Computed values

formula & symmetry & method & superconducting transition temperature from anisotropic Eliashberg theory with the r2SCAN functional [K] & measured \\
\hline
Ba$_3$Cu$_4$Sb$_4$ & C2/m & anisotropic Eliashberg theory in r2SCAN & 0.3 & - \\
HfTiN & Cmmm & anisotropic Eliashberg theory in r2SCAN & 0.7 & - \\
LaAuTl$_2$ & I4/mmm & anisotropic Eliashberg theory in r2SCAN & 2.2 & - \\
Sc4Ni2C5 & Pmm2 & anisotropic Eliashberg theory in r2SCAN & 0.0 & - \\
Zr$_2$AlN & P6$_3$/mmc & anisotropic Eliashberg theory in r2SCAN & 0.4 & - \\
ZnZr$_6$N$_4$ & Cmcm & anisotropic Eliashberg theory in r2SCAN & 0.8 & - \\
Ti$_2$ZnGe$_3$ & Amm2 & anisotropic Eliashberg theory in r2SCAN & 0.5 & - \\
HfTcB$_2$ & Pnma & anisotropic Eliashberg theory in r2SCAN & 1.1 & - \\
SmAuAs2 & Pnma & anisotropic Eliashberg theory in r2SCAN & 0.4 & - \\
Nb2SnC MAX phase & P63/mmc & anisotropic Eliashberg theory in r2SCAN & 1.4 & superconducting temperature = 7.8 K \\
NbSi & Cmcm & anisotropic Eliashberg theory in r2SCAN & 6.9 & - \\
ErNiRu & Imma & anisotropic Eliashberg theory in r2SCAN & 0.7 & - \\
Y4ThAs5 & Immm & anisotropic Eliashberg theory in r2SCAN & 0.0 & - \\
HoS (holmium monosulfide) & Fm-3m & anisotropic Eliashberg theory in r2SCAN & 3.9 & - \\
NaAu$_4$In$_2$ & I4/mmm & anisotropic Eliashberg theory in r2SCAN & 1.7 & - \\
1H-CaAlSi & - & anisotropic Eliashberg theory in r2SCAN & 5.5 & superconducting temperature = 6.5 K (by susceptibility, resistivity and heat capacity, on a single crystal) \\